compound, space group, case, method, remark, result, measured
AgP2BiSe6, -, "two-dimensional (2D) nanosheet, biaxially strained in plane by -3%", revPBE+D3(BJ), -, calculated minimum direct energy gap 1.602 eV, -
CsRbCl2, "P-3m1, no. 164", under biaxial strain of +2% in the (0001) plane, PBEsol, -, V/N 38.9 Å³ per atom, -
rutile ZnF2, P42/mnm, "+2.4% biaxial strain in the (001) plane, other dimensions held", PBE, doubtful, hole conductivity effective mass (directional harmonic mean) 1.742 m_0, -
Co3NiSi8, "Cmmm, no. 65", +1% [010] uniaxial strain, LDA, -, electronic density of states near the Fermi level (within about 0.4 eV) 0.264 states/eV per atom, -
Ti5HfCN5, "Cm, no. 8", +1% [100] uniaxial strain, GFN1-xTB (tight binding), -, strain energy per atom 0.925 meV per atom; uniaxial stress σ (positive in tension) 2.784 GPa, -
Al5P4As, "Imm2, no. 44", -3% axial strain along [100] at fixed cross-section, r2SCAN, -, hole conductivity effective mass (directional harmonic mean) 0.427 m_0; strain energy per atom 10.32 meV per atom; uniaxial stress σ (positive in tension) -5.257 GPa, -
TiNbSi4, "F222, no. 22", -, r2SCAN, doubtful: it includes the strain energy of another functional's geometry, formation enthalpy -0.52 eV per atom, -
Ti7C3N4, "R3m, no. 160", under biaxial strain of -0.75% in the (11-20) plane, PBEsol, -, calculated band gap 0.00 eV, -
Ta4WTi2C7, "Cm, no. 8", -, r2SCAN, -, shortest Ta–X distance (X in the first shell) 2.145 Å; largest Ta–ligand distance in the first coordination shell 2.259 Å, -
NiAs-type molybdenum mononitride, "P63/mmc, no. 194", applied [11-20]–[0001] shear of +2.25%, PBEsol, -, mean NN distance 2.139 Å; shortest N–X distance (X in the first shell) 2.139 Å; largest N–ligand distance in the first coordination shell 2.181 Å, -
Tl3AsSe2S, Cm, -, LDA, doubtful: the gap is so narrow that the bands may be inverted, CBM effective mass 0.32 m_0, -
Pb3SnTi2O9, P4/mmm, -, r2SCAN, -, calculated minimum direct energy gap 2.095 eV, -
Fe2MnNi2, R-3m, -, PBEsol, doubtful, electronic density of states near the Fermi level (within about 0.2 eV) 1.259 states/eV per atom; spin polarisation near the Fermi level -22.17 %; largest atomic spin magnetic moment 1.332 μ_B, -
CsCl-type thallium iodide, -, -, PBE, -, a-axis length 4.279 Å; crystallographic density Dx 7.023 g/cm³; mean NN distance 3.705 Å, "a = 4.198 Å (diffraction), density 7.45 g/cm³ (cubic, calculated from crystal structure)"
Hf2ZrSSe5, "P3m1, no. 156", under biaxial strain of +0.8% in the (0001) plane, MACE-MPA-0+D3(BJ) (machine-learned potential), -, strain energy per atom 1.239 meV per atom; mean in-plane normal stress in the tension-positive convention 1.020 GPa, -
RuCo3Si4, "R3, no. 146", -4.5% [1-100] uniaxial strain, SevenNet-0 (machine-learned potential), -, strain energy per atom 15.28 meV per atom; uniaxial stress σ (positive in tension) -9.887 GPa, -